Computed values

PBEsol predicts that monoclinic Cu5MoRhTa (Cm) (2 + 2 superlattice) has an electronic DOS in a window of about ±0.4 eV centered on the Fermi energy of 0.784 states/eV per atom.
optB88-vdW gives tetragonal AuGaNiPt (P4/mmm) (2 + 2 superlattice) (remark: doubtful) an electronic DOS in a window of about ±0.4 eV centered on the Fermi energy of 0.717 states/eV per atom.
LDA predicts that B8 AlAs has an electronic DOS in a window of about ±0.4 eV centered on the Fermi energy of 0.238 states/eV per atom.
LDA gives tetragonal CoFe2Ga4 (I4/mmm) (remark: doubtful: the average over energy may be far from the value at the Fermi level itself, and can even change the other way) an electronic DOS in a window of about ±0.4 eV centered on the Fermi energy of 0.646 states/eV per atom.
WC gives tetragonal ordered Hf0.5Ti0.5Ir (P4/mmm) (1 + 1 superlattice) an electronic DOS in a window of about ±0.4 eV centered on the Fermi energy of 0.885 states/eV per atom.
TPSS gives Cd2OTe (I-42d) an electronic DOS in a window of about ±0.4 eV centered on the Fermi energy of 0.210 states/eV per atom.
HSE12 predicts that BaSrMgZnN (Pmmm) (3 + 3 superlattice) has an electronic DOS in a window of about ±0.4 eV centered on the Fermi energy of 0.535 states/eV per atom.
M06-SX gives orthorhombic MgPt2Si2 (Cmcm) an electronic DOS in a window of about ±0.4 eV centered on the Fermi energy of 0.180 states/eV per atom.
TM gives hexagonal Cu2LaMg (P63/mmc) an electronic DOS in a window of about ±0.4 eV centered on the Fermi energy of 0.698 states/eV per atom.
PBEsol gives monoclinic Co8PtRh (P21/m) (2 + 2 superlattice) an electronic DOS in a window of about ±0.4 eV centered on the Fermi energy of 1.248 states/eV per atom, a DOS spin polarization near E_F of -45.30 % and a maximum site-projected spin moment of 1.701 μB.
PBEsol predicts that orthorhombic AgCoCuSn (Pmmm) has an electronic DOS in a window of about ±0.4 eV centered on the Fermi energy of 0.688 states/eV per atom.
PBEsol predicts that orthorhombic PS2Sc3 (Immm) has an electronic DOS in a window of about ±0.4 eV centered on the Fermi energy of 0.414 states/eV per atom.
MS-PBEl predicts that tetragonal NbRu4VZn2 (P4/mmm) (1 + 1 superlattice) has an electronic DOS in a window of about ±0.4 eV centered on the Fermi energy of 0.615 states/eV per atom.
LDA gives ScZr3P2 (I4mm) an electronic DOS in a window of about ±0.4 eV centered on the Fermi energy of 0.603 states/eV per atom.
HSE06 gives orthorhombic AgAu8CuIn2 (Pmmm) (1 + 1 superlattice) an electronic DOS in a window of about ±0.4 eV centered on the Fermi energy of 0.255 states/eV per atom.
r2SCAN gives hexagonal AlMo4N2Ru (P-6m2) (2 + 2 superlattice) an electronic DOS in a window of about ±0.4 eV centered on the Fermi energy of 0.644 states/eV per atom.
r2SCAN predicts that hexagonal B2GePTi4 (P-6m2) has an electronic DOS in a window of about ±0.4 eV centered on the Fermi energy of 0.427 states/eV per atom.
LDA predicts that trigonal ordered ZrSnS2Se1.5Te0.5 (P3m1) (2 + 2 superlattice) has an electronic DOS in a window of about ±0.4 eV centered on the Fermi energy of 0.200 states/eV per atom.
HSEsol predicts that tetragonal La2MgN2 (I4/mmm) has an electronic DOS in a window of about ±0.4 eV centered on the Fermi energy of 0.275 states/eV per atom.
LAK predicts that tetragonal Cu6NiPt (I4mm) (1 + 1 superlattice) has an electronic DOS in a window of about ±0.4 eV centered on the Fermi energy of 0.370 states/eV per atom.
HSE06 gives Ti3Sn (Cmcm) an electronic DOS in a window of about ±0.4 eV centered on the Fermi energy of 0.670 states/eV per atom.
PBEsol+SOC gives cubic CoInMgNi (F-43m) an electronic DOS in a window of about ±0.4 eV centered on the Fermi energy of 0.670 states/eV per atom, a maximum site-projected spin moment of 0.258 μB and a maximum absolute m_orb over all atomic sites of 0.025 μB.
PBEsol predicts that L21 AlCo2Nb has an electronic DOS in a window of about ±0.4 eV centered on the Fermi energy of 0.527 states/eV per atom, a DOS spin polarization near E_F of 13.24 %, a maximum site-projected spin moment of 0.992 μB, an E_MCA (positive: easy axis, negative: easy plane) of 0.000 meV per atom, a K_u of 0.000 MJ/m³ and an orbital magnetic moment of the most magnetic element of 0.034 μB. Experimentally, it has an ordered moment of 0.67 μB (for Co).
r2SCAN+rVV10 gives hexagonal CrP (P63/mmc) an electronic DOS in a window of about ±0.4 eV centered on the Fermi energy of 0.535 states/eV per atom.